Computed values

With HSE06, we obtain for orthorhombic SrCuO2 (at 5 gigapascals) an average volume per atom of 13.6 Å³ per atom. With LDA, we obtain for BaZnAl3 (I-4m2, #119) an average volume per atom of 21.7 Å³ per atom. With HSE06, we obtain for quaternary Heusler MnCoNiSn an average volume per atom of 14.1 Å³ per atom. Calculations on iron chromium sulfide (C2/m, #12) (at 6 gigapascals) with r2SCAN yield an average volume per atom of 13.0 Å³ per atom. Experimentally, FeCr2S4 (Fd-3m) at ambient pressure has a volume of 17.85 Å³/atom (diffraction). Calculations on Ag5Al (P4/mmm) (at 3 GPa) with PBEsol yield an average volume per atom of 16.0 Å³ per atom. With HSE06, we obtain for CdAlSiN3 (P21) (-1.5% biaxial strain in the (100) plane) an average volume per atom of 11.1 Å³ per atom. Calculations on SrCa3Rh (Pm-3m, #221) with PBEsol yield an average volume per atom of 34.6 Å³ per atom. Calculations on CuAl3As2Te2 (P-4m2, #115) with HSE06 yield an average volume per atom of 25.2 Å³ per atom.